[DFT-HSE06] monoclinic LaBiOS2: computed least direct gap = 1.24 eV; vs experimental value: LaBiOS2 (P4/nmm): optical gap = 1.0 eV (from a Tauc plot that assumes a direct transition, at an unstated temperature, by diffuse reflectance, on a powder)
[DFT-r2SCAN] LiReO4 (lithium perrhenate) in C2/m, monoclinic: computed least direct gap = 4.41 eV
[DFT-HSE06] CsHgI3 in Pmm2, orthorhombic: computed least direct gap = 2.22 eV
[DFT-r2SCAN] Li3Sr2Cu2N3 in Cmmm, orthorhombic: computed least direct gap = 0.31 eV
[DFT-HSE06] SrPb(CO3)2 in R3m: computed least direct gap = 4.94 eV, computed band gap with spin-orbit coupling = 4.43 eV
[DFT-r2SCAN] SrGe2OF4 in I4/mmm, tetragonal: computed least direct gap = 3.73 eV
[r²SCAN+rVV10] TlSrBiCl6 in P3, trigonal: computed least direct gap = 3.16 eV
[DFT-HSE06] BaSrO2 in R-3m, rhombohedral: computed least direct gap = 4.27 eV, density = 5.70 g/cm³, energy above competing phases = 19 meV/atom
[DFT-HSE06] celestine (SrSO4) in Pnma: computed least direct gap = 8.28 eV
[DFT-HSE06] CsCdAuSe2 in Cmme, orthorhombic: computed least direct gap = 3.08 eV
[DFT-HSE06] Li3B5O9 in P21: computed least direct gap = 10.17 eV
[DFT-HSE06] RbPN2 in Cmce, orthorhombic: computed least direct gap = 4.62 eV
[DFT-HSE06] La2NIBr2 in Ima2, orthorhombic: computed least direct gap = 3.98 eV
[DFT-HSE06] PbGaI5 in P4/n: computed least direct gap = 2.51 eV
[DFT-HSE06] Li4Cd3ZnP4 in P-43m, cubic: computed least direct gap = 1.65 eV
[DFT-HSE06] β-GaAlO3: computed least direct gap = 5.22 eV, density = 4.88 g/cm³, energy above competing phases = 1 meV/atom; vs experimental value: GaAlO3 (alloy, R-3c): band gap = 6.45 eV (film, XPS energy-loss onset)